| compound | space group | case | method | remark | result | lab value |
|---|---|---|---|---|---|---|
| Mg4HfSnO8 | C2/m | - | r2SCAN+rVV10 | - | volume 11.5 Å³/atom | - |
| hcp gold | - | - | PBE | - | volume 18.4 Å³/atom | volume 17.77 Å³/atom (diffraction) |
| trigonal Sn3S5Se | P3m1 | +0.75% biaxial strain in the (0001) plane | PET-MAD-S 1.6+D3(BJ) (machine-learned potential) | - | volume 23.6 Å³/atom | - |
| orthorhombic BaPbCuO3 | Imm2 | at 2.5 GPa | PBE | - | density of states within about 0.2 eV of the Fermi level 0.119 states/eV per atom | - |
| cubic Mo2Co | Fm-3m | - | SCAN | - | density of states within about 0.2 eV of the Fermi level 1.193 states/eV per atom | - |
| cubic KTO (KTaO3) | Pm-3m | - | r2SCAN | - | volume 12.8 Å³/atom | volume 12.69 Å³/atom (298 K, diffraction) |
| orthorhombic Ni4NbZrSi4 | Cmmm | - | MACE-MPA-0 (machine-learned potential) | - | shear modulus (Hill average) 82.24 GPa; Young's modulus (Hill average) 213.6 GPa; Poisson's ratio (Hill average) 0.298; longitudinal speed of sound in a polycrystal 6.564 km/s; transverse speed of sound in a polycrystal 3.519 km/s; elastic Debye temperature 494.0 K | - |
| hexagonal sodium antimonide | - | at 4 GPa | HSE06@PBE | - | computed band gap 1.48 eV | Na3Sb (hexagonal, Na3As type, P63/mmc): band gap 1.1 eV (n-type) |
| orthorhombic ZrTiVSi3 | Amm2 | - | AM05 | - | density of states within about 0.2 eV of the Fermi level 0.478 states/eV per atom | - |
| tetragonal Pb2TiNbO6 | P4/mmm | - | MACE-MPA-0 (machine-learned potential) | without LO-TO splitting | top optical phonon 455 cm-1 | - |
| cubic potassium hexaiodorhenate(IV) (K2ReI6) | Fm-3m | - | r2SCAN | not the ground state | net moment 0.33 μB/atom | - |
| rock-salt silver(I) chloride | - | -2% biaxial strain in the (111) plane | GFN1-xTB (tight binding) | - | volume 21.6 Å³/atom | unstrained AgCl (Fm-3m): volume 21.33 Å³/atom (diffraction) |
| hexagonal ZrCo6Ge3Si3 | P-6m2 | - | PBE | - | energy of formation -0.41 eV/atom | - |
| NbTi3O8 | C222 | +4.5% shear strain between [100] and [010] | PBE | - | largest spin moment on one atom 0.164 μB; energy relative to the unstrained cell 3.233 meV/atom; shear stress 1.933 GPa | - |
| alpha-Al2S3 | P61 | +2% biaxial strain in the (0001) plane | PBE | - | lowest optical phonon at the zone centre (negative if imaginary) 59.29 cm⁻¹; mean electronic relative permittivity 4.801 | - |
| tetragonal HfSn3O6 | P4/mmm | at 4 GPa | MACE-MPA-0 (machine-learned potential) | - | volume 13.6 Å³/atom | - |
| tetragonal bismuth oxyselenide (Bi2O2Se) | I4/mmm | - | PBEsol | - | lowest optical phonon at the zone centre (negative if imaginary) 55.53 cm⁻¹ | - |
| TiNbSi2 | Pmmm | +3% uniaxial strain along [010], other dimensions held | PBE | - | computed band gap 0.00 eV | - |
| cubic Pt3Fe | Pm-3m | on the lattice of Co3Fe | PBEsol | - | density of states within about 0.2 eV of the Fermi level 1.098 states/eV per atom; mean Fermi velocity 3.719 10⁵ m/s; spin polarisation near the Fermi level -28.88 %; largest spin moment on one atom 2.409 μB | unstrained Pt3Fe (Cu3Au type, Pm-3m): ordered moment 3.3 μB (for Fe, atomically ordered, neutron diffraction) |
| W2ReS5Se | - | sheet | PBEsol | doubtful | work function 3.76 eV | - |
| pseudocubic cadmium indium selenide | - | - | PBEsol | doubtful | static permittivity 11.8 | - |
| monoclinic Ta2PbS6 | C2/m | - | PBE+D3(BJ) | - | volume 19.8 Å³/atom | - |
| hexagonal ZrNbN2 | P-6m2 | +1.5% uniaxial strain along [11-20] | PW91 | - | computed band gap 0.00 eV | - |
| tetragonal Na3In | I4/mmm | at 2 GPa | PBEsol | - | change in volume -10.02 % | - |
| Co5Pd2 | C2/m | - | MACE-MPA-0 (machine-learned potential) | without LO-TO splitting | top optical phonon 240 cm-1 | - |
| monoclinic TlMn4SbO9 | C2/m | - | PBE+U | - | energy of formation -1.67 eV/atom | - |
| trigonal WMoSe2Te2 | P3m1 | +1.5% biaxial strain in the (0001) plane | PBE+D3(BJ) | - | lowest optical phonon at the zone centre (negative if imaginary) 28.55 cm⁻¹ | - |
| orthorhombic PdCuNiSn | Pmn21 | - | PBEsol | - | density of states within about 0.2 eV of the Fermi level 0.518 states/eV per atom | - |
| monoclinic PbZn2SeTe2 | Cm | - | PBEsol | without LO-TO splitting | top optical phonon 203 cm-1 | - |
| Ru3Sn2 | R-3m | - | SCAN | - | density of states within about 0.2 eV of the Fermi level 0.738 states/eV per atom; spin polarisation near the Fermi level -30.15 %; largest spin moment on one atom 0.554 μB | - |
| rhombohedral SbAlPAs | R3m | - | LDA | - | lowest optical phonon at the zone centre (negative if imaginary) 42.37 cm⁻¹ | - |
| trigonal Ge3SSeTe | P3m1 | - | HSE06@PBE | - | computed band gap 0.37 eV | - |